DFT results

rock-salt magnesium telluride by GGA-PBEsol => relative permittivity ε_r (electronic contribution, averaged over directions) 8.901
hexagonal cadmium sulfide, +1.2% equibiaxial strain in (0001) by GGA-PBEsol (remark: doubtful) => relative permittivity ε_r (electronic contribution, averaged over directions) 6.305, polarization-averaged long-wavelength refractive index 2.511 [lab value: unstrained CdS (P63mc): electronic permittivity = 5.24, refractive index = 2.44 (single crystal, at 633 nm, light polarisation listed as parallel, [100] acoustic wave)]
bismuth telluroiodide (space group P6₃mc, No. 186) by PBE+D3(BJ) (remark: doubtful) => relative permittivity ε_r (electronic contribution, averaged over directions) 12.32, polarization-averaged long-wavelength refractive index 3.510 [lab value: BiTeI (P3m1): electronic permittivity = 19 (in the basal plane)]
ordered CuIn₀.₅Al₀.₅O₂ (space group P2/m, No. 10) by GGA-PBE (remark: doubtful) => relative permittivity ε_r (electronic contribution, averaged over directions) 5.385, polarization-averaged long-wavelength refractive index 2.321
lithium bismuthate (space group C2/m, No. 12) by GGA-PBEsol (remark: doubtful) => relative permittivity ε_r (electronic contribution, averaged over directions) 4.677, polarization-averaged long-wavelength refractive index 2.163
MgS (space group P3m1), +2% biaxial strain in the (0001) plane by PBE+D3(BJ) => relative permittivity ε_r (electronic contribution, averaged over directions) 4.029, polarization-averaged long-wavelength refractive index 2.007, birefringence (n_e − n_o) -0.001 [lab value: unstrained MgS (halite type, Fm-3m): refractive index = 2.272 (at 589 nm); unstrained MgS (rock-salt, Fm-3m): electronic permittivity = 5.11]
TiSnS₄ (space group I-4, No. 82), +1.5% axial strain in the [001] direction by DFT-LDA (remark: doubtful) => relative permittivity ε_r (electronic contribution, averaged over directions) 8.326
ordered YSc₀.₅In₀.₅N₂ (space group C2/m, No. 12) by r²SCAN => relative permittivity ε_r (electronic contribution, averaged over directions) 8.180
Li₂HCl (space group R-3m, No. 166) by PBE+D2 => relative permittivity ε_r (electronic contribution, averaged over directions) 3.414
YScInN₃ (space group P3m1, No. 156) by DFT-LDA => relative permittivity ε_r (electronic contribution, averaged over directions) 9.566, polarization-averaged long-wavelength refractive index 3.093, birefringence (n_e − n_o) -0.060
ordered Hf₀.₅Zr₀.₅S₂ (space group P-4m2, No. 115) by r²SCAN (remark: doubtful) => relative permittivity ε_r (electronic contribution, averaged over directions) 10.83
rock-salt PbTe (space group Fm-3m), +2% uniaxial strain along [001], other dimensions held by GGA-PBE (remark: doubtful) => relative permittivity ε_r (electronic contribution, averaged over directions) 25.66, polarization-averaged long-wavelength refractive index 5.066 [lab value: unstrained PbTe (Fm-3m): electronic permittivity = 32.8, refractive index = 5.5 (infrared, over 3.5-40 um)]